Task: estimate the DFT-PBEsol result for PdTe2 (P-3m1).
Answer: volume 23.9 Å³/atom
As measured, it has a volume of 23.90 Å³/atom (113 K, diffraction).

Task: estimate the DFT-r2SCAN result for Sn2Si3GeN8 (Pm).
Answer: volume 12.5 Å³/atom

Task: estimate the DFT-PBE result for ordered Sn0.5Ge0.5Te0.25Se0.75 (Cm, no. 8).
Answer: volume 27.6 Å³/atom

Q: What does PET-MAD-S 1.6 (machine-learned potential) give for Li (Im-3m, no. 229)?
A: The volume is 21.4 Å³/atom.
Experiment gives it a volume of 21.63 Å³/atom (293 K, diffraction).

Q: What does DFT-PBE give for CoNiSi4 (R-3m, no. 166)?
A: The volume is 13.0 Å³/atom.

Q: What does DFT-PBE give for ordered In0.25Sc0.5Ga0.25N (I-4m2, no. 119)?
A: The volume is 11.6 Å³/atom.

Q: What does RPBE give for Ag2CuSn (Pmmn)?
A: The volume is 18.7 Å³/atom.

Task: estimate the MACE-MPA-0 (machine-learned potential) result for ordered In0.75Ga0.25AlO3 (R3, no. 146).
Answer: volume 10.3 Å³/atom

Q: What does PET-OMat-S (machine-learned potential) give for α-Ge?
A: The volume is 24.0 Å³/atom.
Measurements on it find a volume of 22.64 Å³/atom (298 K, diffraction).

Q: What does rVV10 give for rock-salt ScC (Fm-3m)?
A: The volume is 13.0 Å³/atom.

Q: What does r2SCAN+D3(BJ) give for ordered NbWS2.5Se1.5 (Pm, no. 6)?
A: The volume is 19.7 Å³/atom.

Task: estimate the MEAM (force field) result for Mn2Fe3 (Fmmm, no. 69).
Answer: volume 11.9 Å³/atom